| compound | symmetry | system | functional | volume per atom [A^3/atom] | measured |
|---|---|---|---|---|---|
| SnHfSi2O7 | C2 | - | SevenNet-0 (machine-learned potential) | 13.0 | - |
| titanium aluminide | Fd-3m | - | AM05 | 16.0 | - |
| LaCoNiGa5 | Imm2 | - | r²SCAN+rVV10 | 16.6 | - |
| B2 TiRu | Pm-3m | - | SevenNet-0 (machine-learned potential) | 14.7 | volume = 14.42 Å³/atom (diffraction) |
| VMo2 | Cmcm | - | DFT (r2SCAN) | 14.8 | - |
| YMn2Zn | R3m | - | DFT-PBEsol | 16.6 | - |
| 1T-titanium diselenide | - | uniaxially strained by +1.2% along [11-20] | r²SCAN+D3(BJ) | 21.9 | unstrained TiSe2 (P-3m1): volume = 21.60 Å³/atom (diffraction) |
| ZnSiPSb | Cc | (001) biaxial strain, ε = +1.5% | CHGNet 0.3.0 (machine-learned potential) | 23.7 | - |
| CdAg2TiS4 | I-4 | - | r²SCAN+rVV10 | 23.0 | - |
| BaHfN2 | P4/nmm | - | MS-B86bl | 18.0 | - |
| KAgH2 | C2/m | - | hybrid DFT (HSE06) | 20.0 | - |
| Hf2V3Cr | R-3m | - | DFT-PBEsol | 15.3 | - |
| ordered Ga0.2Al0.8P | I-4 | (110) biaxial strain, ε = +0.5% | PET-MAD-S 1.6 (machine-learned potential) | 20.6 | - |
| Sn7C | Pmm2 | uniaxially strained by +1.5% along [001] | SevenNet-l3i5 (machine-learned potential) | 30.1 | - |
| Sr2CaRuS6 | I4/m | - | DFT-PBEsol | 21.6 | - |
| BaYZn4 | Immm | - | rev-vdW-DF2 | 24.0 | - |
| NbAuLi | Cmme | under 12 GPa pressure | HISS | 14.5 | - |
| LiAgS | F-43m | - | AM05 | 17.3 | - |
| HfSSe | P3m1 | -1% biaxial strain in the (0001) plane | r²SCAN+D3(BJ) | 23.4 | - |
| Sc4CuRuAg4 | Cmmm | - | DFT-PBEsol | 17.3 | - |
| CuZn2GaTe4 | I-42m | - | DFT (r2SCAN) | 27.9 | - |
| K2MgGeO4 | I-4 | - | optPBE-vdW | 15.9 | - |
| Ba2SeTe | R3m | - | PET-OMat-S (machine-learned potential) | 40.9 | - |
| Sc2CoIn | P4/mmm | - | DFT-PBEsol | 18.2 | - |